We ran HSE06 hybrid DFT on Al2GeO5 (Cmcm) and found that its calculated minimum direct band gap is 6.02 eV.
We ran HSE06 hybrid DFT on monazite-type terbium phosphate (remark: 4f levels left out) and found that its calculated minimum direct band gap is 7.80 eV.
In experiments on Ga2O3 (α, R-3c), the density is 6.44 g/cm³ (X-ray density). In experiments on Ga2O3 (β, monoclinic, C2/m), the smallest direct gap is 4.76 eV. When monoclinic gallium oxide (Cc) is calculated with HSE06 hybrid DFT, the calculated minimum direct band gap is 3.97 eV, the crystal density is 4.41 g cm⁻³ and the E_compound − E_competing phases is 95 meV per atom.
As measured, Ga0.25Al0.75N (alloy, wurtzite, P63mc) has a band gap of 5.25 eV (film, 300 K, deep-UV photoluminescence). We ran HSE06 hybrid DFT on monoclinic ordered Ga₀.₂₅Al₀.₇₅N (Pm) and found that its calculated minimum direct band gap is 4.93 eV.